Computed values

## cesium chloride (CsCl) (Pm-3m)
PET-OMat-S (machine-learned potential) results
V/N: 37 Å³/atom
observed: volume 35.04 Å³/atom (diffraction)

## HfZrBr3Cl5 (P1)
PBE+D3(BJ) results
E_f: -1.8 eV/atom

## Ag2AuIn (F222)
PBE+D3(BJ) results
calculated energy gap: 0.0 eV

## AlAs6GaIn4 (Cm)
PET-OMAD-S (machine-learned potential) results
E_f: -0.2 eV/atom